With DFT-PBEsol, we obtain for Sn2Ge2SSe3 (space group #160) (under uniaxial strain of +1.5% in the [11-20] direction, other dimensions fixed) (remark: doubtful: it relaxed to a cell whose proportions differ from the given one's by over 8%; without LO-TO splitting) a highest zone-center phonon of 215 cm⁻¹.

With PBEsol+DMFT, we obtain for Ti2Ag3 (space group C2/m) a largest lasting moment of a d shell in the paramagnet of 0.738 μB, a largest instantaneous moment of a d shell of 1.817 μB and a mass enhancement of the quasiparticles of 1.639.

With rigid-ion Morse (force field), we obtain for α-quartz silica a volume of 12.7 Å³ per atom. Experimentally, it has a volume of 12.56 Å³/atom (diffraction).

With DFT-PBEsol, we obtain for In4As3N (space group #221) a volume of 20.4 Å³ per atom.

Calculations on BiSbSSe2 (space group #156) with RPA@r²SCAN yield a formation energy of -0.34 eV per atom.

With DFT (r2SCAN), we obtain for AgMn2GaSe4 (space group #121) (remark: not the ground state) a magnetic moment of 1.25 μB per atom.

With DFT (r2SCAN), we obtain for Al2SnS (space group #122) a lowest optical phonon at the zone centre (negative if imaginary) of 75.48 cm⁻¹, a mean lattice thermal conductivity at 300 K of 10.28 W/(m K), a lattice thermal conductivity across the c axis at 300 K of 10.43 W/(m K), a lattice thermal conductivity along the c axis at 300 K of 9.970 W/(m K) and a mean lattice thermal conductivity at 300 K with a single isotope of each element of 10.75 W/(m K).

Calculations on Mo3W5 (space group #5) with DFT (r2SCAN) yield a density of states within about 0.2 eV of the Fermi level of 0.466 states/eV per atom.

With DFT (r2SCAN), we obtain for BaMgZn2Al2 (space group P-3m1) a lattice constant a of 4.464 Å, a lattice constant c of 7.950 Å, a density of 4.192 g/cm³ and a mean distance to the nearest neighbour of 2.807 Å.

Calculations on GeS2 (space group I-42d) with DFT (r2SCAN) yield a volume of 24.1 Å³ per atom. In experiments on it, the volume is 22.88 Å³/atom (diffraction).

Calculations on Sr3AlO (space group #221) with vdW-DF-C09 yield a computed band gap of 0.00 eV.

With PET-OMAD-S (machine-learned potential), we obtain for Sr3CdC4N8 (space group R-3m) a shear modulus (Hill average) of 17.50 GPa, a Young's modulus (Hill average) of 48.20 GPa, an elastic constant C11 of 87.42 GPa, an elastic constant C12 of 37.62 GPa, an elastic constant C13 of 53.57 GPa and an elastic constant C33 of 156.9 GPa.